Task: estimate the r2SCAN meta-GGA result for D023 Al$_{3}$Ti (I4/mmm, #139).
Answer: intrinsic resistivity at 300 K 11 μΩ-cm
In the lab, Al3Ti (phase not stated) shows a resistivity of 16.5 μΩ cm (fused sample).

Q: What does r²SCAN+rVV10 and r²SCAN give for Mg4Te3S (Pmn21)?
A: The mean polar LO phonon energy is 40 meV.

Task: estimate the r2SCAN meta-GGA result for sudburyite (PdSb).
Answer: Drude plasma frequency 6.8 eV, ⟨v_F²⟩^(1/2) 0.94 ×10⁶ m/s, sum of the spin-up and spin-down DOS at the Fermi energy 0.42 per eV per atom, λ$_{ep}$ 0.54, transport EPC parameter 0.61 and energy below which phonons contribute 50% of the transport coupling constant λ$_{tr}$ 8.0 meV

Q: What does r2SCAN meta-GGA give for tetragonal La$_{3}$N$_{11}$Si$_{6}$ (P4bm, #100)?
A: The atomic volume is 13 Å3/atom.
In the lab, La3N11Si6 (P4bm) shows a volume of 12.59 Å³/atom (293 K, diffraction).

Q: What does r²SCAN+rVV10 give for hexagonal Ba$_{5}$Bi$_{3}$ (P6$_{3}$/mcm, #193) (T = 300 K)?
A: The frequency ω at which the normalized cumulative κ$_{L}$ reaches 50% is 45 cm⁻¹ and the frequency ω at which the normalized cumulative κ$_{L}$ reaches 90% is 79 cm⁻¹.

Q: What does r²SCAN+SOC give for valence-band holes in tetragonal K$_{3}$O$_{8}$Ta (I$\bar{4}$2m, #121) (remark: The holes are so heavy that they may hop rather than move in bands, which the calculation assumes)?
A: The thermoelectric power at room temperature and a carrier density of 1e+18 cm⁻³ is 736 uV/K, the thermoelectric power at room temperature and a carrier density of 1e+19 cm⁻³ is 537 uV/K, the thermoelectric power at room temperature and a carrier density of 1e+20 cm⁻³ is 340 uV/K and the thermoelectric power at room temperature and a carrier density of 1e+21 cm⁻³ is 150 uV/K.

Q: What does HSE06+SOC give for valence-band holes in orthorhombic La$_{3}$N$_{2}$Sb (Pmmn, #59)?
A: The thermoelectric power at 900 K and a carrier density of 1e+18 cm⁻³ is 42 uV/K, the thermoelectric power at 900 K and a carrier density of 1e+19 cm⁻³ is 157 uV/K and the thermoelectric power at 900 K and a carrier density of 1e+20 cm⁻³ is 166 uV/K.

Task: estimate the r2SCAN meta-GGA result for orthorhombic GaNbO$_{4}$ (Pnc2, #30) (T = 600 K).
Answer: median phonon mean free path for heat conduction 6.7 nm, median speed of heat-carrying phonons 3.3 km/s and median τ$_{ph}$ (heat carriers) 1.8 ps

Task: estimate the r2SCAN meta-GGA result for tetragonal F$_{2}$Mg (I4$_{1}$/amd, #141) (T = 300 K).
Answer: frequency ω at which the normalized cumulative κ$_{L}$ reaches 50% 112 cm⁻¹ and frequency ω at which the normalized cumulative κ$_{L}$ reaches 90% 287 cm⁻¹

Q: What does r²SCAN+SOC give for monoclinic BiO$_{4}$Y (C2/c, #15) (remark: The undoped crystal's own electrons and holes change the coefficient by 10 μV/K or more up to 10¹⁸ per cm³ at 900 K, and the second set's often at heavier doping and lower temperature too. Those values hang on the gap, and on giving electrons and holes the same relaxation time. r2SCAN usually makes a gap too narrow. HSE06 gives these bands a gap of 2.27 eV)?
A: The intrinsic σ/τ along the most conductive axis at 900 K is 0.0054 ×10¹⁸ per Ω m s, the undoped σ/τ along the second-best conducting axis at 900 K is 0.0039 ×10¹⁸ per Ω m s and the undoped σ/τ along the least conducting axis at 900 K is 0.0038 ×10¹⁸ per Ω m s.

Task: estimate the r2SCAN meta-GGA result for Y4O4Te3 (Amm2) (remark: has imaginary modes; without LO-TO splitting).
Answer: ω$_{max}$(Γ) 479 cm⁻¹

Task: estimate the r2SCAN meta-GGA result for orthorhombic GaNOZn (Pca2$_{1}$, #29) (remark: signs depend on the cell's orientation).
Answer: piezo coefficient d15 -5.5 pC/N, piezo coefficient d24 -6.6 pC/N, piezo coefficient d31 -2.4 pC/N, piezo coefficient d32 -2.8 pC/N and piezo coefficient d33 4.7 pC/N